Simulation summary

| Crystal | Space group | Case | Method | Result | measured |
|---|---|---|---|---|---|
| hexagonal Na2CdSn | P63/mmc | - | PBE | density 4.082 g/cm³; mean distance to the closest neighbouring atom 3.142 Å; a-axis lattice constant 5.069 Å; lattice parameter c 10.13 Å; mean distance between the cadmium site and the 3 closest atoms 2.926 Å | a = 4.99, c = 10.111 Å (diffraction) |
| HfZrO4 | Cmmm | - | PBEsol | density 7.332 g/cm³; mean distance to the closest neighbouring atom 2.087 Å; a-axis lattice constant 6.839 Å; b-axis length 6.854 Å; lattice parameter c 3.225 Å; min. NN distance for Zr 2.094 Å | - |
| tetragonal In3P2Sb | I-4m2 | - | PBEsol | density 5.172 g/cm³; mean distance to the closest neighbouring atom 2.609 Å; a-axis lattice constant 4.317 Å; lattice parameter c 18.20 Å; mean distance between the phosphorus site and the 4 closest atoms 2.578 Å | - |
| orthorhombic MgSn2O5 | Cmcm | - | r2SCAN | density 5.450 g/cm³; mean distance to the closest neighbouring atom 2.014 Å; a-axis lattice constant 3.945 Å; b-axis length 10.33 Å; lattice parameter c 10.21 Å; mean distance between the tin site and the 6 closest atoms 2.081 Å | - |
| cubic TiAs | Fm-3m | -3% biaxial strain in the (001) plane | PBE | density 6.153 g/cm³; mean distance to the closest neighbouring atom 2.517 Å; shortest As–neighbor distance in the first coordination shell 2.517 Å; first-shell As bond distance (max.) 2.616 Å; strain component in the direction normal to (001) 0.804 % | - |
| cubic CuSrLaTeO6 | F-43m | - | PBE | density 6.420 g/cm³; mean distance to the closest neighbouring atom 2.166 Å; a-axis lattice constant 8.100 Å; mean distance between the copper site and the 6 closest atoms 2.070 Å | - |
| cubic Mg2PtGa | F-43m | - | PBE | density 7.840 g/cm³; mean distance to the closest neighbouring atom 2.783 Å; a-axis lattice constant 6.428 Å; mean distance between the magnesium site and the 8 closest atoms 2.783 Å | - |
| hexagonal Y5Si3B | P63/mcm | - | PBE | density 4.455 g/cm³; mean distance to the closest neighbouring atom 2.824 Å; a-axis lattice constant 8.551 Å; lattice parameter c 6.352 Å; mean distance between the boron site and the 6 closest atoms 2.592 Å | - |